h-BN, uniaxially strained by +2.4% along [1-100] by GFN1-xTB (tight binding) → energy relative to the unstrained cell 12.39 meV/atom, uniaxial stress, positive in tension 17.62 GPa
NaScOsH6 [F-43m], using the NaLaOsH6 cell parameters by r2SCAN+rVV10+SOC → calculated smallest direct gap 2.284 eV
ZrO2 [P42/nmc] by MS0 → volume 11.4 Å³/atom [experiment: volume 11.13 Å³/atom (diffraction)]
TiCu3 [P4/mmm] by TM (remark: doubtful) → density of states within about 0.4 eV of the Fermi level 1.278 states/eV per atom, spin polarisation near the Fermi level 16.73 %, largest spin moment on one atom 0.568 μB
ZrRhSi [Pnma] by PET-OMAD-S (machine-learned potential) → volume 15.7 Å³/atom
Mg2Sc6C [Fm-3m], using the Mg2Sc6O cell parameters by DFT-HSE06 → density of states within about 0.2 eV of the Fermi level 0.553 states/eV per atom
Cs2NbOF5 [I4mm] by MACE-MPA-0 (machine-learned potential) → lowest optical phonon at the zone centre (negative if imaginary) 16.34 cm⁻¹
Rb2NbF4 [I4/mmm] by DFT-r2SCAN → volume 18.4 Å³/atom